We ran DFT-PBEsol on LiBaSb (space group No. 194) and found that its lattice parameter a is 4.876 Å, its unit cell dimension c is 8.948 Å, its ρ is 4.796 g cm⁻³ and its mean NN distance is 3.075 Å. In experiments on it, a = 4.898, c = 9.014 Å (293 K, diffraction).
When SrMn₂Sb₂ (space group No. 164) is calculated with DFT-HSE06 (remark: not the ground state; doubtful: it relaxed to a cell whose proportions differ from the given one's by over 8%), the volume is 29.6 A^3/atom.